Calculated properties

Experimentally, YHg (Pm-3m) has a volume of 24.96 Å³/atom (diffraction). Calculations on cubic YHg (space group Pm-3m, no. 221) with vdW-DF-cx yield a volume of 24.2 Å³/atom.
Calculations on GeC3O8 (space group C2) with DFT (r2SCAN) (remark: doubtful: it includes the strain energy of another functional's geometry) yield an energy of formation of -1.10 eV/atom.
With DFT (PBE), we obtain for monoclinic Ga4AsPSb2 (space group Pm, no. 6) a bulk modulus of 54 GPa.
Calculations on Tl3SbS3 (space group R3m) with DFT (PBEsol) yield a volume of 26.5 Å³/atom.
Experiment gives Al (Fm-3m) a density of 2.7 g/cm³ (cast) and a = 4.04 Å. Calculations on Al (aluminium) with DFT (r2SCAN) yield a density of 2.823 g/cm³, a mean distance to the nearest neighbour of 2.821 Å, a lattice constant a of 3.989 Å and a shortest distance from Al to another atom of 2.821 Å.
With DFT (LDA), we obtain for PdCo5 (space group P-6m2) (+2.4% biaxial strain in the (11-20) plane, other dimensions held) a computed band gap of 0.00 eV.
With DFT (PBEsol), we obtain for a freestanding sheet of Bi5SbS9 (biaxial in-plane strain ε = +2%) an electron affinity of 5.52 eV.
With GFN1-xTB (tight binding), we obtain for a freestanding sheet of MoS2 (moly disulfide) (uniaxial strain εxx = +2%, x ∥ shortest lattice vector) a computed band gap of 1.13 eV.
With DFT (PBE), we obtain for trigonal HfZrSnO6 (space group P3m1, no. 156) (under 2.5 GPa) a volume of 11.0 Å³/atom.
Calculations on Al2AsSb (space group R3m) with optB88-vdW yield an energy of formation of -0.42 eV/atom.
With PW91, we obtain for MoMn (space group Cmmm) a density of states within about 0.2 eV of the Fermi level of 0.986 states/eV per atom, a mean Fermi velocity of 4.335 10⁵ m/s, a spin polarisation near the Fermi level of 38.20 % and a largest spin moment on one atom of 1.541 μB.
With HSE06@PBE, we obtain for monoclinic Al2Ga6Te3Se3S2 (space group Pm, no. 6) a computed smallest direct gap of 1.603 eV.
Calculations on Hf3ZrO8 (space group Pmm2) (-1.5% biaxial strain in the (010) plane) with DFT (PBEsol) yield a longest distance from Zr to its first shell of neighbours of 2.087 Å and a strain normal to the (010) plane of 1.229 %.
Calculations on rhombohedral KLiTa2O6 (space group R3, no. 146) (under 1.5 GPa) with DFT (PBE) (remark: doubtful) yield a lattice constant a of 5.601 Å, a lattice constant c of 14.00 Å, a density of 6.600 g/cm³, a shortest distance from O to its first shell of neighbours of 1.901 Å, a longest distance from O to its first shell of neighbours of 2.112 Å and a change in volume of -1.026 %.
With GW (G0W0@PBE), we obtain for tetragonal InAlSb2 (space group P-4m2, no. 115) (biaxially strained by +1.5% in the (001) plane) a computed band gap of 1.05 eV.
With GFN1-xTB (tight binding), we obtain for Ge6Si5C (space group P3m1) (-1.6% biaxial strain in the (11-20) plane) a computed band gap of 0.00 eV.